{"compound": "BaPbAlTaO6", "space_group": "F-43m", "method": "revPBE", "bulk modulus K [GPa]": 157}
{"compound": "tetragonal rutile tin(IV) oxide", "experimental value": "band gap = 3.6 eV (300 K, optical)", "method": "WC", "theoretical maximum bandgap in the neighbourhood of the Fermi energy [eV]": 0.968, "theoretical energy separation between the highest filled and lowest empty states [eV]": 0.968}